Simulation summary

ScAg2Ga [Fm-3m] by LDA -> minimum optical phonon frequency ω$_{min}$ at the Γ point (imaginary modes negative) 104.7 cm⁻¹
calcite-type ScBO$_3$ [R-3c], P = 1.5 GPa by PBEsol -> V/N 9.9 A^3/atom; vs expt.: ScBO3 (R-3c) at ambient pressure: volume 9.93 Å³/atom (diffraction)
β-cristobalite SiO$_2$ [I-42d], P = 2 GPa by PBEsol -> elastic stiffness constant C$_{33}$ 89.46 GPa, elastic stiffness constant C$_{44}$ 22.98 GPa, Poisson's ratio ν$_H$ in the Hill approximation 0.131, v$_L$ (polycrystal) 5.284 km s⁻¹, polycrystalline shear wave velocity 3.443 km s⁻¹, θ$_D$ from the mean sound velocity 467.1 K; vs expt.: SiO2 (amorphous) at ambient pressure: longitudinal speed of sound 5900 m/s (silica glass), transverse speed of sound 3764 m/s, or 3.764 km/s (293 K, fused silica); SiO2 (amorphous, vitreous) at ambient pressure: Poisson's ratio 0.17 (298 K); SiO2 (α, P3121) at ambient pressure: Debye temperature 572 K (calorimetric, from low-temperature specific heat)
AlCuHf$_2$ [I4/mmm], constrained to the Ti$_2$CuAl lattice by optB88-vdW -> average DOS within approximately ±0.2 eV of the Fermi level 0.765 states/eV per atom, Fermi velocity averaged over the Fermi surface 4.825 10⁵ m/s
B2 CoAl [Pm-3m], at 15 GPa by PBEsol -> V/N 10.5 A^3/atom
HfMg2B6 [R-3m] by PET-OMAD-S (machine-learned potential) -> B$_0$ 184 GPa
WTi3 [P4/mmm] by PBEsol -> V/N 16.2 A^3/atom
tetragonal Ni$_3$Ta by PBEsol -> heat of formation -0.39 eV/atom
PdAl [P213] by SevenNet-l3i5 (machine-learned potential) -> V/N 14.8 A^3/atom
rock-salt TiC [Fm-3m], -1.5% uniaxial deformation along [111], cell otherwise fixed by PBEsol -> out-of-plane (c-axis) ρλ product 21.04 10⁻¹⁶ Ω m², total energy per atom referenced to zero strain 3.449 meV/atom, uniaxial stress (+ tensile, − compressive) -7.575 GPa
half-Heusler NiTiSi by PET-OMat-S (machine-learned potential) -> B$_0$ 139 GPa
zinc-blende CdS [F-43m], at 4 GPa by Stillinger-Weber (force field) -> V/N 23.4 A^3/atom; vs expt.: CdS (F-43m) at ambient pressure: volume 24.81 Å³/atom (diffraction)
ordered AlP$_{0.75}$As$_{0.25}$ [R3m] by PBEsol -> elastic stiffness constant C$_{13}$ 44.50 GPa, elastic stiffness constant C$_{33}$ 159.9 GPa, elastic stiffness constant C$_{44}$ 38.79 GPa, Poisson's ratio ν$_H$ in the Hill approximation 0.274, Vickers hardness (empirical model) 6.664 GPa, v$_L$ (polycrystal) 7.224 km s⁻¹
NbTi$_3$N$_4$ [P4/mmm] by PET-OMat-S (machine-learned potential) -> minimum optical phonon frequency ω$_{min}$ at the Γ point (imaginary modes negative) 122.5 cm⁻¹
tetragonal GeO$_2$, under biaxial strain of +0.5% in the (001) plane by PET-OMAD-S (machine-learned potential) -> total energy per atom referenced to zero strain 0.519 meV/atom, average in-plane stress (σ$_{xx}$ + σ$_{yy}$)/2 (tensile > 0) 1.745 GPa
Ta2WN3 [P-62m] by MACE-MPA-0 (machine-learned potential) -> heat of formation -0.79 eV/atom
fluorite CeO$_2$, P = 2.5 GPa by PET-OMat-S (machine-learned potential) -> V/N 13.4 A^3/atom; vs expt.: CeO2 (Fm-3m) at ambient pressure: volume 13.18 Å³/atom (298 K, diffraction)
WTiN$_2$ [P-6m2] by r2SCAN (remark: without LO-TO splitting) -> highest Γ-point phonon frequency 634 cm⁻¹
MoAl2 [P6/mmm] by PBEsol (remark: without LO-TO splitting) -> highest Γ-point phonon frequency 420 cm⁻¹
Sr2AsBr [#166] by HSE06@PBE -> computed smallest direct gap 2.088 eV
3R-RhCuO$_2$ by PBE -> V/N 12.1 A^3/atom; vs expt.: volume 11.71 Å³/atom (diffraction)
WSiC2 [P3m1] by r2SCAN -> average DOS within approximately ±0.2 eV of the Fermi level 0.251 states/eV per atom, Fermi velocity averaged over the Fermi surface 4.900 10⁵ m/s, direction-averaged Drude plasma frequency 3.853 eV, in-plane Drude plasma frequency 3.838 eV, c-axis Drude plasma frequency 3.883 eV, directionally averaged resistivity–mean free path product 17.47 10⁻¹⁶ Ω m²
TaTl$_3$Se$_4$ [I-43m] by r2SCAN -> crystallographic density D$_x$ 7.268 g/cc, mean NN distance 2.723 angstrom, lattice constant a 7.975 angstrom, mean distance between the Se site and its first-shell neighbors 2.403 angstrom
Nb2GaC MAX phase [P63/mmc] by LDA -> average DOS within approximately ±0.2 eV of the Fermi level 0.431 states/eV per atom
SnAgAuIn [P3m1] by PBE -> heat of formation -0.12 eV/atom
GaAl$_2$P$_2$As [I-4m2] by PBE+D3(BJ) (remark: doubtful) -> conduction-band effective mass 0.35 m0
cubic BAs, under biaxial strain of +3% in the (001) plane by PBE+D3(BJ) -> directionally averaged hole effective mass (harmonic mean) 0.217 m0, total energy per atom referenced to zero strain 22.09 meV/atom, average in-plane stress (σ$_{xx}$ + σ$_{yy}$)/2 (tensile > 0) 8.248 GPa
CsAu [Pm-3m], -1.2% uniaxial strain along [001] by r2SCAN (remark: doubtful) -> conduction-band effective mass 0.24 m0
Na2Te [Fm-3m], at 6 GPa by PBEsol -> lattice constant a 6.797 angstrom, crystallographic density D$_x$ 3.672 g/cc, mean NN distance 2.943 angstrom, shortest center-to-vertex distance in the Te coordination polyhedron 2.943 angstrom, longest Te bond length in the first coordination shell 2.943 angstrom, relative volume variation -17.76 %; vs expt.: Na2Te (Fm-3m) at ambient pressure: density 2.9 g/cm³; Na2Te (antifluorite, Fm-3m) at ambient pressure: a = 7.314 Å
GaIn$_2$N$_3$ [P-3m1] by HSE06@PBE -> computed smallest direct gap 1.571 eV
w-BN [P63mc], +0.8% biaxial strain in the (11-20) plane by PBEsol -> V/N 6.0 A^3/atom; vs expt.: unstrained BN (F-43m): volume 5.91 Å³/atom (diffraction)
CoZrP [F-43m] by LDA -> minimum optical phonon frequency ω$_{min}$ at the Γ point (imaginary modes negative) 269.7 cm⁻¹